Calculated properties

Crystal & Symmetry & Case & Functional & Computed E$_{g}$ [eV] & lab value \\
\hline
α-NaFeO2-type SrHfN2 & R-3m & -1% biaxial strain in the (0001) plane & r2SCAN & 0.56 & - \\
InTeS & Cmcm, #63 & at 3 gigapascals & HSE06 & 0.00 & - \\
B$_{3}$P$_{2}$Sb & P$\bar{4}$m2, #115 & - & HSE06 & 0.80 & - \\
L12 MnNi3 & Pm-3m & -2% uniaxial strain along [110] & rVV10+SOC & 0.00 & unstrained MnNi3 (ordered fcc, Pm-3m): band gap = 0 eV (metallic, no gap) \\
PdTl2F6 & Fm-3m & -2.25% uniaxial strain along [110], other dimensions held & PBEsol & 1.52 & - \\
alpha-GaCuO$_{2}$ & - & +1.6% strain along [0001], no Poisson relaxation & HISS & 3.24 & unstrained GaCuO2 (R-3m): band gap = 2.55 eV (powder, optical absorption) \\
SrGa2O4 & Pnma & - & RS-DDH & 5.44 & SrGa2O4 (phase not stated): optical gap = 4.7 eV (optical absorption) \\
GeSnS2Se2 & Pm & - & r²SCAN+rVV10 & 0.55 & - \\